DFT results

Crystal	Space group	Case	Method	Result	measured
Pb5HgS6	C2/m	-0.8% biaxial strain in the (001) plane	PET-MAD-S 1.6 (machine-learned potential)	average volume per atom 26 A^3/atom	-
IrMn	P4/mmm, No. 123	+1.5% biaxial strain in the (001) plane, other dimensions held	PBEsol+SOC	net magnetic moment μ 0.0 Bohr magnetons per atom	-
ZrVSnSe6	P3m1, No. 156	-	rev-vdW-DF2	crystal density 5.706 g/cc; average nearest-neighbor distance 2.650 Å; length of lattice vector a 3.706 Å; lattice parameter c 17.97 Å; ⟨d_NN⟩ (V site, 6-fold coordination) 2.562 Å	-
Ba2InO4	I4/mmm, No. 139	-	SevenNet-l3i5 (machine-learned potential)	bulk modulus B 83 GPa	-
RbCN	R3m	-	r²SCAN	average electron effective mass 0.85 m_e	-
Ti3PO2	P-3m1	-	HISS	average volume per atom 11 A^3/atom	-
GeBi2Te4	R-3m, No. 166	+2% biaxial strain in the (10-10) plane, other dimensions held	r²SCAN+rVV10	average electron effective mass 0.13 m_e	-
Pb4Ga4GeS12	P-421c, No. 114	+3.6% biaxial strain in the (001) plane	PBEsol	lowest optical phonon frequency at Γ (imaginary shown as negative) 23.35 cm^-1	-
Zr2IrRh3	R-3m, No. 166	-	HSE06	DOS within ~0.2 eV of E_F 0.772 states/eV per atom	-
carbon ditelluride	Ibam, No. 72	started as C2/c	r²SCAN0	calculated minimum direct band gap 1.489 eV	-
orthorhombic-I ZrO2	Pbca	-	PBEsol	average electron effective mass 1.35 m_e	-
Sc6Bi2SbTe3	C2/m, No. 12	-	PBEsol	DOS within ~0.4 eV of E_F 0.553 states/eV per atom	-
SrAg2GeS2Se2	P1, No. 1	-3% biaxial strain in the (010) plane, other dimensions held	PBEsol	strain energy E_s 15.79 meV atom⁻¹; average in-plane normal stress (+ tensile, − compressive) -3.728 GPa	-
KV2S2O	P4/mmm, No. 123	+0.8% biaxial strain in the (001) plane	PBEsol+DMFT	maximum dynamically screened moment of a d shell in the paramagnetic state 2.019 Bohr magnetons; largest instantaneous d-shell magnetic moment 2.426 Bohr magnetons	-
WAs	Cmcm	-	AM05	calculated bandgap 0.0 eV	-
Sn9Si2C	P3m1, No. 156	-1.6% uniaxial strain along [1-100]	r²SCAN	average volume per atom 29 A^3/atom	-
SrPdBr6	R-3, No. 148	-	HSE06	calculated minimum direct band gap 1.934 eV	-
Nb2TaVGe2	Immm	-	r²SCAN	heat of formation -0.5 eV atom⁻¹	-
Nb2AlC MAX phase	-	+2.4% uniaxial strain along [11-20]	PET-MAD-S 1.6 (machine-learned potential)	strain energy E_s 6.261 meV atom⁻¹; stress along the uniaxial loading direction (positive for tension) 5.662 GPa	-
monoclinic NaSbS2	C2/c	started as C2/c	r²SCAN	crystal density 3.595 g/cc; average nearest-neighbor distance 2.571 Å; length of lattice vector a 8.253 Å; lattice parameter b 8.283 Å; lattice parameter c 6.856 Å; β (conventional cell) 124.6 degrees	a = 8.249, b = 8.278, c = 6.851 Å (monoclinic, powder XRD, on the paper's own axes); NaSbS2 (β, NaCl type, high-temperature modification, Fm-3m): density = 3.54 g/cm³ (directly measured, not X-ray density)
PrTeCl	P4/nmm, No. 129	-	PBEsol	Hill shear modulus 30.77 GPa; VRH Young's modulus 78.96 GPa; elastic constant C11 90.06 GPa; elastic constant C12 49.24 GPa; elastic constant C13 39.17 GPa; elastic constant C33 110.8 GPa	-
PdNi2Cu2In	P3m1, No. 156	-	LDA	heat of formation -0.1 eV atom⁻¹	-
Ga7AlTeSe7	P3m1, No. 156	-0.5% uniaxial strain along [1-100]	HSE06+D3	calculated minimum direct band gap 1.527 eV; strain energy E_s -0.235 meV atom⁻¹; stress along the uniaxial loading direction (positive for tension) -0.506 GPa	-
Nb2MoO8	Cmm2	+1% biaxial strain in the (001) plane	WC	average volume per atom 14 A^3/atom	-